DFT results

r2SCAN+SOC predicts that the (11$\bar{2}$0) Y$_{2}$HfN$_{3}$ surface in P$\bar{3}$m1, No. 164 (10.0 Å slab) (remark: doubtful: it includes the strain energy of another functional's geometry) has a surface formation energy of 2.5 J m-2.
PET-OMAD-S (machine-learned potential) predicts that Sc$_{4}$Ge$_{3}$ in I$\bar{4}$3d, No. 220 has a G$_{VRH}$ of 49.56 GPa, a VRH Young's modulus of 123.6 GPa, an elastic constant C$_{11}$ of 174.2 GPa, an elastic constant C$_{12}$ of 35.12 GPa, an elastic constant C$_{44}$ of 39.40 GPa and a Poisson's ratio (Hill) of 0.247.
LDA gives a Pt$_{Ir}$ center (site 1 of 2) in Zr$_{2}$MnIr$_{2}$CuAl$_{2}$ in P$\bar{4}$m2, No. 115 (1 in every 8 substituted) (remark: doubtful: it includes the strain energy of another functional's geometry) a substitution energy E$_{sub}$ of -0.1 eV.
PET-OMat-S (machine-learned potential) gives a neutral Va$_{As}$ center (next to 2 B and 2 Ga) in InGa$_{4}$BAs$_{6}$ in P$\bar{4}$m2, No. 115 (24-atom supercell, elemental reference states) a formation energy of 2.9 eV.
DD-r2SCANH gives a neutral N$_{S}$ center in Li$_{9}$NS$_{3}$ in Pm$\bar{3}$m, No. 221 (52 atoms per supercell) (remark: doubtful) a theoretical max. energy gap near E$_{F}$ of 2.752 eV.
HSE gives the (101) Rh$_{4}$Pt$_{5}$Zn surface in P4/mmm, No. 123 (5.4 Å slab) (remark: doubtful: it includes the strain energy of another functional's geometry) a surface formation energy of 2.0 J m-2.
r²SCAN gives Se substituting for I (next to 2 Ga, 3 K and 1 Na) in K2NaGaI4 in P2/m (12.5% Se) a total magnetization of the cell of 1 Bohr magnetons and a highest spin magnetic moment among all atomic sites of 0.265 Bohr magnetons.
GGA-PBEsol predicts that RuZn$_{4}$Cd$_{2}$ in I4/mmm, No. 139 has a bulk modulus of 108 GPa.
r2SCAN+D3(BJ) predicts that a two-dimensional (2D) nanosheet of AuGaBrI$_{3}$ in P1, No. 1 (1-layer slab) has a formation enthalpy of -0.6 eV per atom.
r2SCAN+D3(BJ)-ATM gives the (010) Hf$_{6}$C$_{5}$O surface in C2/m, No. 12 (4.9 Å slab) a density of electronic states g(E) within roughly 0.2 eV on either side of the Fermi level of 0.602 states/eV per atom.
GGA-PBEsol gives the (010) surface of SrS2 in C2/c (4.5 Å film) a theoretical VBM–CBM gap of 1.6 eV. As measured, SrS2 (C2/c) has a band gap of 2.47 eV (nanostructure, diffuse reflectance).
r²SCAN gives an As$_{Se}$ center in La$_{2}$OSeF$_{2}$ in R$\bar{3}$m, No. 166 (1 in every 6 substituted) a total magnetization of the cell of 1 Bohr magnetons and a highest spin magnetic moment among all atomic sites of 0.617 Bohr magnetons.
PET-OMAD-S+D3(BJ) (machine-learned potential) predicts that an As$_{Bi}$ center in Bi$_{2}$Sb$_{2}$Te$_{3}$ in R$\bar{3}$m, No. 166 (1 in every 8 substituted) has a substitution energy E$_{sub}$ of 0.2 eV.
r²SCAN predicts that an In$_{Pb}$ center (site 2 of 2) in Cs$_{3}$RbCd$_{2}$Pb$_{2}$ in Pm, No. 6 (1 in every 8 substituted) has a substitution energy E$_{sub}$ of 0.7 eV.
r2SCAN+D3(BJ) predicts that a neutral Li interstitial in NaAgCl6 in P-1 (32-atom cell, from the pure elements) (remark: doubtful: it includes the strain energy of another functional's geometry) has a formation energy of -3.5 eV.
r2SCAN+SOC gives an Au$_{Cu}$ center in SrCu$_{2}$O$_{3}$ in Cmmm, No. 65 (1 in every 12 substituted) a density of electronic states g(E) within roughly 0.4 eV on either side of the Fermi level of 0.292 states/eV per atom.
GGA-PBEsol gives the (100) surface of LaCu2InGe in P4/nmm (6.4 Å film) a workfunction of 3.8 eV.
LDA predicts that the (110) RhCoZnAl surface in F$\bar{4}$3m, No. 216 (6.2 Å slab) has a highest spin magnetic moment among all atomic sites of 0.696 Bohr magnetons.
HSE gives a neutral H$_{i}$ center in SrNi$_{4}$SbAs$_{2}$ in P4/mmm, No. 123 (32-atom supercell, elemental reference states) (remark: doubtful: it includes the strain energy of another functional's geometry) a formation energy of 0.0 eV.
r2SCAN+rVV10 predicts that the (10$\bar{1}$0) MgSc$_{2}$N surface in P6$_{3}$/mmc, No. 194 (11.1 Å slab) has a theoretical VBM–CBM gap of 0.0 eV.
HSE gives the (100) Ta$_{3}$NbV surface in C2/m, No. 12 (19.8 Å slab) (remark: doubtful: it includes the strain energy of another functional's geometry) a surface formation energy of 2.8 J m-2.
r²SCAN gives the (110) CaLa$_{4}$Ag$_{5}$ surface in P4/mmm, No. 123 (5.2 Å slab) a mean nearest-neighbor separation of 3.044 Å, an extent of the slab's atomic coordinates along the surface normal of 2.899 Å and a smallest interatomic separation of 3.020 Å.
TASK predicts that the (100) Nb$_{4}$Mo surface in I4/m, No. 87 (10.9 Å slab) has a workfunction of 3.4 eV.
r2SCAN+rVV10 gives ScCuOS in R-3m a harmonic mean of the directional hole effective masses of 0.846 m_0.